SiS2 (P21/c)
functional: rVV10
atomic volume: 23.1 A^3/atom
expt.: SiS2 (I-42d): volume = 21.34 Å³/atom (diffraction)

Ba3Sr3As4P2 (P-62m)
functional: GGA-PBEsol
remark: doubtful: the gap is so narrow that the bands may be inverted
hole effective mass mh* harmonically averaged over directions: 0.597 m0